First-principles data

crystal & space group & system & functional & mean atomic volume [A^3/atom] & expt. \\
\hline
Bi1 Li1 O6 Sc2 & R3, no. 146 & R3 atomic arrangement with 25% mixed pairs & GGA-PBEsol & 11.9 & - \\
CuPd3Au2Sn8 & Pm & - & GGA-PBEsol & 21.4 & - \\
Bi1 I6 K1 Mg1 & P312, no. 149 & +1% (0001) biaxial strain & HSE & 45.6 & - \\
Ge1 Pb4 S2 Se3 & R-3m, no. 166 & - & r²SCAN & 26.8 & - \\
Bi1 Ga1 Sn1 & I4mm, no. 107 & +1% (100) biaxial strain & PET-OMAD-S (machine-learned potential) & 25.1 & - \\
Co2 Ru1 Ta1 & P4/mmm, no. 123 & +1.2% axial strain in the [100] direction & DFT-LDA & 12.3 & - \\
germanium selenide (GeSe) & Pmma, no. 51 & - & DFT-LDA & 27.4 & GeSe (Pnma): volume 22.91 Å³/atom (diffraction) \\
Au4Ag4Ge & I4/mmm & - & GGA-PBEsol & 16.9 & - \\
Mg3 Mn1 O4 & Cmmm, no. 65 & - & rigid-ion Morse (force field) & 9.9 & - \\
Cs2 F6 K1 Sb1 & Fm-3m, no. 225 & - & LAK & 21.1 & - \\
C$_{18}$H$_8$N$_4$O$_2$ & C2/m, no. 12 & under 2 GPa pressure & HSE06+D3 & 9.0 & C18H8N4O2 (C2/m) at ambient pressure: volume 10.04 Å³/atom (296 K, diffraction) \\
Bi4 H4 In4 K1 Rb3 & R3m, no. 160 & - & HSE & 32.1 & - \\
Co7 W1 & Fm-3m, no. 225 & -1% (001) biaxial strain & DFT-LDA & 10.4 & - \\
CdMg7S6Se2 & P3m1 & - & GGA-PBEsol & 23.7 & - \\
Ni1 Ti2 W3 & C2, no. 5 & under 6 GPa pressure & GGA-PBEsol & 14.7 & - \\
S3 W2 & P2$_1$/m, no. 11 & +1% (001) biaxial strain & PET-OMat-S (machine-learned potential) & 16.8 & - \\